Calculated properties

According to AM05, substitutional Ga on the Ge site in Y₃NiAl₃Ge₂ (#157) (on 1 of 6 sublattice sites) (remark: doubtful: it includes the strain energy of another functional's geometry) has a substitution energy E_sub of 0.4 eV.
At the rSCAN level, a neutral vacant Sn site in SnPtGe (#216) (24-atom simulation cell, with respect to the elemental phases) (remark: doubtful: it includes the strain energy of another functional's geometry) shows a ΔE_f of 0.9 eV.
At the SCAN+rVV10 level, a neutral P antisite on the Mn site in MnPdP (#157) (27 atoms per supercell) shows a near-Fermi-level density of states (DOS, window half-width ≈ 0.4 eV) of 0.524 states/eV per atom, a spin polarization P close to the Fermi level of -14.71 %, a total spin moment m_s of the cell of 21.68 μ_B and a highest spin moment of any atom of 3.245 μ_B.
At the LDA level, a neutral Y vacancy (site 1 of 2) in Y3Ag2Si4 (C2/m) (27-atom cell, from the pure elements) (remark: doubtful: it includes the strain energy of another functional's geometry) shows a ΔE_f of 4.2 eV.
According to HSE06, a (110)-oriented Ti₃Se surface (#82) (14.2-Å-thick slab) has a work function Φ of 3.2 eV.
Experiment gives CdS0.75Se0.25 (alloy, P63mc) a refractive index of 2.32 (film, transmission). According to PBE0, ordered CdS₀.₇₅Se₀.₂₅ (#8) has an onset energy of strong light absorption (abs. coeff. 10/μm) of 3.665 eV, a reflectance at 589 nm of 16.39 %, a n at 589 nm of 2.361, a 589 nm extinction coefficient of 0.001, a n at 193 nm of 2.607 and a 193 nm extinction coefficient of 0.897.
At the r²SCAN level, Sb substituting for P in Rh4SiP (R-3m) (1 in 4) shows a near-Fermi-level density of states (DOS, window half-width ≈ 0.4 eV) of 0.519 states/eV per atom.
At the PET-OMAD-S (machine-learned potential) level, a neutral Al vacancy in Sc2Ga8Al (P4/mmm) (44-atom cell, from the pure elements) shows a ΔE_f of 0.2 eV.
At the r²SCAN level, a neutral vacant Cu site (next to 9 Cu and 3 Si) in Cu₅Si (pentacopper silicide) (#189) (36 atoms per supercell) shows a near-Fermi-level density of states (DOS, window half-width ≈ 0.4 eV) of 0.317 states/eV per atom.
According to LDA, a neutral Al-on-Sc antisite (site 1 of 4) in Sc9ZrAl2 (P4/mmm) (24-atom cell) has a near-Fermi-level density of states (DOS, window half-width ≈ 0.4 eV) of 1.300 states/eV per atom.
According to HSE03, a neutral Ca interstitial in CaIn2TiO6 (R3) (40-atom cell) (remark: doubtful: the moment doesn't fit the electron count, so bands are partly filled on this k-mesh) has a calculated largest gap near E_F of 2.881 eV, a calculated E_LUMO − E_HOMO of 0.000 eV, a total spin moment m_s of the cell of 1.75 μ_B and a highest spin moment of any atom of 0.704 μ_B.
At the HSE06 level, a (111) slab of Mn₃Rh (thickness t ≈ 8 Å) shows a calculated band-gap energy of 0.0 eV.